Task: estimate the HSEsol result for rock-salt LiBr (Fm-3m).
Answer: electronic dielectric constant 3.33
Experiment gives it an electronic permittivity of 3.04 (squared refractive index extrapolated from visible to infinite wavelength).

Task: estimate the HSE06 result for B1 potassium bromide.
Answer: electronic dielectric constant 2.39
When it is measured, the electronic permittivity is 2.3 (NaCl type, infrared reflectivity oscillator fit).

Task: estimate the r²SCAN+D3 result for rock-salt RbCl (Fm-3m).
Answer: electronic dielectric constant 2.27
In the lab, it shows an electronic permittivity of 2.18 (rock-salt, 300 K).

Task: estimate the HSE06+D3 result for α-potassium nitrate.
Answer: electronic dielectric constant 2.04

Task: estimate the PBE+U result for rock-salt thulium monotelluride (4f in valence).
Answer: electronic dielectric constant 8.14
In the lab, TmTe (Fm-3m) shows an electronic permittivity of 4.5.

Task: estimate the r2SCAN result for cubic potassium zinc fluoride.
Answer: electronic dielectric constant 2.25
In experiments on KZnF3 (Pm-3m), the electronic permittivity is 2.17 (single crystal, infrared reflectivity at room temperature).

Q: What does LDA give for triclinic silver dimolybdate?
A: The electronic dielectric constant is 7.35.

Task: estimate the B3LYP result for rock-salt sodium chloride (Fm3̄m, No. 225).
Answer: electronic dielectric constant 2.35
As measured, it has an electronic permittivity of 2.34.

Task: estimate the r2SCAN result for Ca3ZrSi2O9 (P21/c).
Answer: electronic dielectric constant 3.12

Task: estimate the r2SCAN result for LiMgVO₄ (Cmcm, No. 63).
Answer: electronic dielectric constant 3.38

Task: estimate the r²SCANh result for SmNbO4 (C2/c).
Answer: electronic dielectric constant 4.27

Q: What does PBE+D3 give for geikielite (MgTiO3) (R-3)?
A: The electronic dielectric constant is 4.72.

Task: estimate the r²SCAN with independent particles and r²SCAN's gap result for γ-copper(I) bromide (single point on the r2SCAN geometry).
Answer: electronic dielectric constant 5.28
Experimentally, it has an electronic permittivity of 4.08 (zincblende).

Q: What does r²SCAN+rVV10 with independent particles and HSE06's gap give for CsCl-type thallium(I) chloride (after r2SCAN+rVV10 structural relaxation)?
A: The electronic dielectric constant is 5.23.
Measurements on it find an electronic permittivity of 5.1 (CsCl type, infrared reflectivity oscillator fit).

Task: estimate the PBEsol result for CsCl-type cesium bromide (Pm3̄m, No. 221).
Answer: electronic dielectric constant 3.19
When it is measured, the electronic permittivity is 2.8.

Q: What does PBEsol give for alpha-bismuth triborate (C2, No. 5) (single point on the r2SCAN geometry) (remark: on the structure from r²SCAN)?
A: The electronic dielectric constant is 3.54.
Experiment gives it an electronic permittivity of 2.9 (monoclinic, single crystal, along b, 300 K, polarized IR reflectivity).

Q: What does r2SCAN give for rock-salt strontium sulfide?
A: The electronic dielectric constant is 4.27.
Experimentally, SrS (Fm-3m) has an electronic permittivity of 4.4 (rock-salt).

Task: estimate the PBEsol result for CaNb2O6 (Pbcn).
Answer: electronic dielectric constant 4.77

Task: estimate the HSE06 result for CdCl2-type nickel(II) iodide (after r2SCAN+rVV10 structural relaxation) (remark: on the structure from r²SCAN+rVV10).
Answer: electronic dielectric constant 5.64

Task: estimate the revPBE result for cubic perovskite barium zirconate.
Answer: electronic dielectric constant 4.85
When it is measured, the electronic permittivity is 4.

Q: What does BLYP give for cubic spinel cadmium chromite?
A: The electronic dielectric constant is 6.06.
In the lab, CdCr2O4 (Fd-3m) shows an electronic permittivity of 4.6 (cubic spinel, single crystal, infrared reflectivity fit).

Q: What does r²SCANh give for silver iodide (F4̄3m, No. 216)?
A: The electronic dielectric constant is 4.37.
Measurements on AgI (F-43m) find an electronic permittivity of 4.72 (zinc blende).

Q: What does B3LYP give for orthorhombic cesium lead bromide?
A: The electronic dielectric constant is 3.70.

Q: What does B3LYP give for niningerite (magnesium sulfide)?
A: The electronic dielectric constant is 4.81.
When it is measured, the electronic permittivity is 5.1 (rock salt).

Task: estimate the r²SCAN with independent particles and HSE06's gap result for tetragonal strontium molybdate (single point on the r2SCAN geometry).
Answer: electronic dielectric constant 3.91

Task: estimate the PBE0 result for olivine-type lithium magnesium phosphate.
Answer: electronic dielectric constant 2.53

Task: estimate the r²SCAN with spin-orbit coupling result for wurtzite CdSe (P63mc) (on the r2SCAN+rVV10 structure) (remark: by independent particles and with the shift to HSE06's gap).
Answer: electronic dielectric constant 6.06
In the lab, CdSe (P63mc) shows an electronic permittivity of 5.98 (wurtzite, averaged).

Q: What does HSE06 give for orthorhombic perovskite lanthanum gallate?
A: The electronic dielectric constant is 4.35.

Q: What does r²SCAN with spin-orbit coupling, by independent particles and with the shift to HSE06's gap give for CsCl-type TlBr (Pm-3m) (on the r2SCAN+rVV10 structure)?
A: The electronic dielectric constant is 6.01.
When it is measured, the electronic permittivity is 5.34 (cubic).

Task: estimate the HSE06 result for InI (Cmcm) (on the r2SCAN+rVV10 structure) (remark: on the structure from r²SCAN+rVV10).
Answer: electronic dielectric constant 8.72
Measurements on it find an electronic permittivity of 7.7.

Task: estimate the RPBE result for gadolinium calcium oxyborate (Cm, No. 8).
Answer: electronic dielectric constant 3.17

Task: estimate the B3LYP result for CsCl-type cesium iodide.
Answer: electronic dielectric constant 2.86
Experiment gives CsI (Pm-3m) an electronic permittivity of 3.03 (CsCl type).